Computed values

HfPtSe2Te2 [P3m1], Sb substituting for Te (next to 3 Pt), 1 in 8 by r²SCAN+D3(BJ)-ATM (remark: doubtful: it includes the strain energy of another functional's geometry) -> substitution energy 0.43 eV
PbSi5C6 [P3m1, No. 156], neutral V(C) center (site 5 of 6), 36-atom cell, μi = μi(pure element) by PBE+D3 (remark: doubtful: it includes the strain energy of another functional's geometry) -> formation energy 4.42 eV
Mo2MnMgN4 [P-3m1, No. 164], Cd(Mg) center, 1 out of 4 by DFT-r2SCAN -> density of states within about 0.4 eV of the Fermi level 0.277 states/eV per atom, spin polarisation near the Fermi level -8.34 %, net spin moment of the cell 12.04 μB, largest spin moment on one atom 2.670 μB
NbTaO4 [Pmmm, No. 47] by LAK -> density of states within about 0.4 eV of the Fermi level 0.374 states/eV per atom
1T-SnSSe, isolated sheet, 5-layer slab by HSE06@PBE -> calculated band gap 0.88 eV [measured: SnSSe (alloy, P-3m1): band gap = 1.59 eV (nanostructure, diffuse reflectance)]
(11-20)-oriented NiLiOS surface [P3m1, No. 156], 6.0 Å thin film by r²SCAN+rVV10 -> electron affinity 5.15 eV
3R-GaSe, isolated sheet, 3-layer slab by PBE+D3(BJ) -> electron affinity 4.07 eV [measured: GaSe (phase not stated): electron affinity = 3.35 eV]
TiMo [Pm-3m, No. 221], neutral Ti(Mo) center, molybdenum-rich, 32 atoms/cell by PET-OMat-S (machine-learned potential) -> formation energy -0.01 eV
Nb, (111) film, about 8 Å thick, with Ta for the outermost Nb by DFT-PBEsol -> work function 3.91 eV
Y2C2IBr [Cm], sheet, 2 layers by PBE+D3(BJ) -> density of states within about 0.2 eV of the Fermi level 0.281 states/eV per atom
Al6InP7 [Cm, No. 8], neutral In(Al) center (site 4 of 6), 42-atom cell, μi = μi(pure element) by DFT (LDA) (remark: doubtful: it includes the strain energy of another functional's geometry) -> formation energy 0.69 eV
B2 YAu [Pm-3m], (110) surface, 7.6 Å film by revPBE -> density of states within about 0.2 eV of the Fermi level 0.842 states/eV per atom
Mg2Cd4SeTe5 [Cm] by PBEsol+D3(BJ) (remark: doubtful: it includes the strain energy of another functional's geometry) -> formation energy -0.46 eV per atom
(110)-oriented zinc-blende ScN surface [F-43m, No. 216], 10.3 Å thin film by DFT-PBEsol -> electron affinity 2.04 eV
(010)-oriented AlIn3Sc2N6 surface [C2/m, No. 12], 14.4 Å thin film by DFT-HSE06 -> calculated band gap 1.24 eV
Sb4Se3Te3 [Pm, No. 6] by MACE-MPA-0+D3(BJ) (machine-learned potential) -> formation energy -0.18 eV per atom